{"formula": "anti-CdCl2-type yttrium hypocarbide", "xc": "DFT-r2SCAN", "cell volume per atom [Å³/atom]": 23.2, "expt.": "volume = 22.71 Å³/atom (diffraction)"}
{"formula": "Al7P2As3Bi2", "sg": "R3m", "xc": "optB88-vdW", "DOS near EF (about ±0.4 eV) [states/eV per atom]": 0.070}